Calculated properties

According to HSE12s+SOC, Au1 Cl4 K5 [#12] has a calculated E_g^dir of 3.648 eV and a reciprocal of the direction-averaged inverse hole effective mass of 1.941 m₀.

At the r2SCAN+D3(BJ) level, the (11-20) Ga1 H1 P1 Rb1 surface [#156] (3.9 Å thick) shows a calculated E_g^dir of 2.394 eV.

According to rSCAN, a 2D sheet of Bi2 Ge2 Se5 [#164] (2-layer stack) has a calculated E_g^dir of 0.711 eV.

At the HSE level, the (100) Ga1 I5 Rb4 surface [#79] (16.9 Å thick) shows a calculated E_g^dir of 3.960 eV.

According to LDA, the (001) surface of AgSbS2 [P2/c] (10.8 Å film) has a calculated E_g^dir of 1.264 eV. In the lab, bulk AgSbS2 (miargyrite, monoclinic, Cc) shows a band gap of 1.72 eV (powder, diffuse reflectance spectroscopy).

According to HSE, the (10-10) Br6 Ca2 Pb1 surface [#162] (12.6 Å thick) has a calculated E_g^dir of 4.644 eV.

At the HISS level, the (11-20) B1 In1 P2 surface [#160] (7.3 Å thick) shows a calculated E_g^dir of 1.936 eV.

According to HSE, the (010) Cl3 Cs1 Pd1 surface [#72] (13.6 Å thick) has a calculated E_g^dir of 3.246 eV.